Simulation summary

KCa$_{2}$MnCl$_{8}$ (P2/m, #10) | r²SCAN+U+rVV10 | electron effective mass m* 27.00 m_e
Y$_{4}$MnOSe$_{6}$ (P6$_{3}$mc, #186) | r²SCAN | ΔE to next VB (same spin) 0.00 eV
KAg3Cd(CN)6 (P312) | r²SCAN | electric field gradient V$_{zz}$ at K 0.50 ×10²¹ V/m² | quadrupole asymmetry parameter for potassium 0.00 | magnitude of the K quadrupole coupling constant 0.729 MHz | highest zero-field quadrupole resonance frequency of the K nuclei 0.364 MHz | electric field gradient V$_{zz}$ at Ag -33.3 ×10²¹ V/m² | quadrupole asymmetry parameter for silver 0.03
Ti$_{6}$FeS$_{2}$ (P$\bar{6}$2m, #189) | r²SCAN | K$_{0}$ 146 GPa
ScRe$_{2}$ (P6$_{3}$/mmc, #194) | r²SCAN (remark: metallic, and in good metals electrons carry most of the heat) | electronic thermal conductivity from the Wiedemann–Franz law at 300 K 19 W/m-K | bulk/shear modulus ratio 3.05 | longitudinal wave velocity 5.05 km/s | sound velocity v$_{T}$ (shear mode) 2.41 km/s | mean sound speed 2.71 km/s | T$_{D}$ 313 K | glass limit of κ$_{lat}$ 0.83 W/m-K
K4Dy3PuS8 (R-3m) | r²SCAN+rVV10 | electron density-of-states effective mass 9.4 m_e | effective density of states at the conduction band edge at 300 K 7.2e+20 cm^-3 | ΔE to next CB (same spin) 0.03 eV | separation between the spin-up and spin-down conduction band minima 0.40 eV | density of states effective mass of holes 13 m_e | effective density of states for holes at T = 300 K 1.2e+21 cm^-3
CuV5O12 (C2) | r²SCAN+U | magnetization M 0.11 μB per atom
Rb$_{3}$NaCd$_{2}$F$_{9}$ (P$\bar{3}$m1, #164) | r²SCAN | formation energy per atom -2.61 eV atom⁻¹
Rb$_{2}$In$_{4}$O$_{7}$ (P$\bar{3}$1m, #162) | r²SCAN | volume per atom 15.7 Å3/atom
Cu$_{2}$ZnGeTe$_{3}$S (Cm, #8) | r²SCAN+rVV10 | elastic stiffness constant C$_{46}$ -0.5 GPa
Ca$_{2}$ScSbO$_{6}$ (C2/m, #12) | r²SCAN | G 89.2 GPa | Young's modulus of elasticity 227 GPa | negative ratio of transverse to axial strain 0.27 | ρ 4.64 g cm⁻³ | bulk modulus B 164 GPa | A^U 0.15
CrUO$_{4}$ (Pbcn, #60) | r²SCAN+U | elastic stiffness constant C$_{44}$ 68.6 GPa | elastic stiffness constant C$_{55}$ 114 GPa | elastic stiffness constant C$_{66}$ 72.4 GPa
LaHg$_{2}$ (P6/mmm, #191) | r²SCAN | volume per atom 26.5 Å3/atom [measured: volume = 25.83 Å³/atom (diffraction)]
ZnFeF$_{4}$ (Cmmm, #65) | r²SCAN+U | Zn 3d PDOS per atom integrated over occupied states 10 | VBM-referenced center of mass of the occupied Zn 3d partial DOS -5.64 eV | Fe 3d PDOS per atom integrated over occupied states 6.1 | VBM-referenced center of mass of the occupied Fe 3d partial DOS -3.31 eV | F 2p PDOS per atom integrated over occupied states 5.8 | VBM-referenced center of mass of the occupied F 2p partial DOS -5.54 eV
UAt$_{4}$ (C2/m, #12) | r²SCAN+rVV10 | U-projected spin moment magnitude from a calculation with spin-orbit coupling 2.08 Bohr magnetons
Zr$_{6}$TiNb (I4/mmm, #139) | r²SCAN | resistivity–mean free path product along the worst axis 21.3 ×10⁻¹⁶ Ω m²
MgBe$_{13}$ (Fm$\bar{3}$c, #226) | r²SCAN | volume per atom 9.2 Å3/atom
Ca$_{4}$PuSe$_{5}$ (I4/mmm, #139) | r²SCAN+rVV10 | d$_{NN}$(Ca–Se) 2.95 Å | d$_{NN}$(Pu–Se) 2.95 Å
Ca$_{2}$SnGe (P2$_{1}$/m, #11) | r²SCAN (remark: metallic, and in good metals electrons carry most of the heat) | bulk/shear modulus ratio 1.47 | longitudinal wave velocity 4.62 km/s | sound velocity v$_{T}$ (shear mode) 2.76 km/s | mean sound speed 3.05 km/s | T$_{D}$ 301 K | glass limit of κ$_{lat}$ 0.62 W/m-K
Sc$_{3}$Rh$_{2}$Cu (P4/mmm, #123) | r²SCAN | ε$_{2}$^inter(3 eV) 7.0 | ε$_{2}$^inter(5 eV) 12
Rb$_{3}$La$_{2}$CeTe$_{6}$ (C2/m, #12) | r²SCAN+rVV10 | local magnetic moment on Ce 1.04 Bohr magnetons
Ca3Pt3Ge (C2/m) | r²SCAN | bandwidth of hyperbolic dispersion 0.00 eV | average imaginary part of the interband relative permittivity (800–2500 nm) 32
HfRhGa$_{4}$ (Cmcm, #63) | r²SCAN | Ga 4p PDOS per atom integrated over occupied states 2.1 | E$_{F}$-referenced center of mass of the occupied Ga 4p partial DOS -4.13 eV
BaAl$_{3}$ (Pmma, #51) | r²SCAN | first-neighbor distance r(Al–Al) 2.72 Å | d$_{NN}$(Ba–Al) 3.44 Å